When the (10-10) surface of LuF3 (P-3m1) (13.4 Å film) is calculated with revPBE, the electron affinity is 1.44 eV.
When a sheet of SiH (P-3m1) (2 layers) is calculated with HSE06@PBE, the electron affinity is 2.68 eV.
We ran DFT (PBE) on the (010) surface plane of thallium tantalum sulfide TlTaS3 (No. 62) (5.3 Å thick) and found that its electron affinity is 4.92 eV.
We ran DFT (LDA) on scheelite-type PWO (001) (No. 88) (12.3 Å thick) and found that its electron affinity is 4.44 eV.
When titanium orthosilicate (010) (No. 65) (6.3 Å thick) is calculated with DFT (r2SCAN), the electron affinity is 6.21 eV.
We ran DFT (r2SCAN) on a (110)-cut slab of ordered Zn0.5Cd0.5O (approx. thickness: 9 Å, orientation: {100} (parent cubic basis)) and found that its electron affinity is 4.51 eV.
When ordered Cd0.5Zn0.5S (11-20) (No. 160) (4.0 Å thick) is calculated with PBEsol+D3(BJ), the electron affinity is 3.77 eV.
When alpha-quartz beryllium fluoride (0001) (8.8 Å thick) is calculated with DFT (LDA), the electron affinity is 2.57 eV.
When the (010) surface of TiSiN2O (Cc) (5.8 Å film) is calculated with HSEsol, the electron affinity is 2.89 eV.
We ran HSE06@PBE on the (10-10) surface of Ge3Si (P63mc) (10.4 Å film, hydrogen-capped) and found that its electron affinity is 3.38 eV.
When the (010) surface plane of sodium zinc hafnium oxide Na2ZnHfO4 (No. 12) (6.3 Å thick) is calculated with DFT (PBEsol), the electron affinity is 2.69 eV.
We ran DFT (r2SCAN) on ordered Cd0.2Hg0.4Zn0.4Te (010) (No. 44) (4.5 Å thick) and found that its electron affinity is 3.48 eV.
When a 2D sheet of ordered Sn0.5Ge0.5Se0.5Te0.5 (No. 6) (2L) is calculated with PBE0@PBE (remark: doubtful), the electron affinity is 4.20 eV.
When a 2D sheet of monoclinic indium monoselenide (No. 12) (4L) is calculated with DFT (r2SCAN), the electron affinity is 3.99 eV. When InSe (layered, R3m) is measured, the electron affinity is 4.45 eV (few layers).
When a 2D sheet of Cl6 Ge1 Zn1 (No. 5) (2L) is calculated with PBEsol+D3, the electron affinity is 4.93 eV.
We ran DFT (PBEsol) on Hg1 S2 Se1 Zn2 (100) (No. 44) (3.9 Å thick) and found that its electron affinity is 3.80 eV.
When Bi substituting for Te in a sheet of GaTe (1 in 18) is calculated with rSCAN, the electron affinity is 5.16 eV.
When Al1 B1 Ga1 In1 Sb4 (010) (No. 8) (10.7 Å thick) is calculated with DFT (r2SCAN), the electron affinity is 4.14 eV.
We ran HSEsol on a 2D sheet of ordered GaTe0.5Se0.5 (No. 156) (3L) (remark: doubtful) and found that its electron affinity is 4.64 eV.
We ran DFT (LDA) on the (010) surface plane of yttrium gallium aluminum nitride YGaAl2N4 (No. 12) (6.1 Å thick) and found that its electron affinity is 2.96 eV.
When a 2D sheet of ordered InTe0.5Se0.5 (No. 8) (2L) is calculated with HSE06@PBE (remark: doubtful), the electron affinity is 4.05 eV.
We ran HSE06@PBE on a 2D sheet of Bi1 Sb1 Se1 Te2 (No. 160) (layer count 1) (remark: doubtful) and found that its electron affinity is 4.10 eV.
We ran r²SCAN+SOC on a sheet of InGaSe2 (R3m) (2 layers) (remark: doubtful) and found that its electron affinity is 4.17 eV.
We ran DFT (PBE) on ordered Si0.5Ge0.25Sn0.25 (11-20) (No. 160) (8.1 Å layer with hydrogen surface passivation) and found that its electron affinity is 3.47 eV.
When a (110)-cut slab of indium(III) arsenide (~9 Å thick, outermost As replaced by N) is calculated with DFT (PBEsol), the electron affinity is 4.70 eV.
When a 2D sheet of Ge2 Sb1 Sc1 Se5 is calculated with DFT (PBEsol) (remark: doubtful), the electron affinity is 4.15 eV.
When a sheet of WMoS4 (Pm) (1 layer) is calculated with r²SCAN+rVV10, the electron affinity is 4.09 eV.
We ran DFT (PBEsol) on the (10-10) surface of wurtzite InN (P63mc) (6.1 Å film) and found that its electron affinity is 4.61 eV. In experiments on InN (P63mc), the electron affinity is 5.8 eV (approximate).
We ran DFT (PBEsol) on α-quartz germania (0001) (No. 154) (9.5 Å thick) and found that its electron affinity is 4.72 eV.
When a 2D sheet of 2H-WSSe (layer count 1) is calculated with DFT (LDA) (remark: doubtful), the electron affinity is 3.49 eV.
We ran PBE+D3 on the (010) surface of SiO2 (Cc) (8.7 Å film) and found that its electron affinity is 4.88 eV. Experiment gives SiO2 (amorphous) an electron affinity of 0.9 eV (298 K).
When a sheet of InGaSeTe (P3m1) (2 layers) is calculated with DFT (LDA), the electron affinity is 4.03 eV.